Calculated properties

Compound, Space group, Case, Functional, Result, observed
SnCuLa, "P6₃/mmc, no. 194", -, PBEsol, lattice constant a 4.533 Å; lattice parameter c 8.118 Å; ρ 7.383 g cm⁻³; ⟨dNN⟩ 2.849 Å; average nearest-neighbor distance around La (CN = 12) 3.312 Å, "a = 4.583, c = 8.173 Å (powder and single-crystal XRD)"
IrAlCu₂Ni₂Mo₂, "Pmmm, no. 47", 1 + 1 superlattice, PBEsol, heat of formation 0.03 eV per atom, -
ZrTiSi2, Pmc21, 4 + 4 superlattice, PET-OMat-S (machine-learned potential), mean atomic volume 16.4 A^3/atom, -
NiPtSiGe, "Pm, no. 6", 1 + 1 superlattice, PBEsol, DOS near EF (about ±0.4 eV) 0.289 states/eV per atom, -
silver gallate, "P3m1, no. 156", -, LDA, mean atomic volume 12.7 A^3/atom, "AgGaO2 (Pna21): volume 13.59 Å³/atom (293 K, diffraction)"
ordered Si₀.₅Ge₀.₅, "Pmma, no. 51", 2 + 2 superlattice, PBEsol, ρ 3.929 g cm⁻³; ⟨dNN⟩ 2.383 Å; lattice constant a 3.920 Å; lattice constant b 3.925 Å; lattice parameter c 5.534 Å; average nearest-neighbor distance around Si (CN = 4) 2.383 Å, -
Sn4S2SeTe, Pm, -, LDA, theoretical VBM–CBM gap 0.29 eV, -
zinc-blende aluminium antimonide, -, -, MS2, bulk modulus B0 58 GPa, bulk modulus 58 GPa (zincblende)
NiCoSi₄, "P4/nmm, no. 129", 2 + 2 superlattice, PBE, theoretical VBM–CBM gap 0.00 eV, -
CdHgS2, Pmn21, -, PBE0@PBE, theoretical VBM–CBM gap 1.91 eV, -
zinc-blende gallium monophosphide, "F4̄3m, no. 216", -, PET-OMAD-S (machine-learned potential), mean atomic volume 20.1 A^3/atom, volume 20.24 Å³/atom (diffraction)
thorium nitride bromide, "P4/nmm, no. 129", -, HSE06, theoretical VBM–CBM gap 3.81 eV, -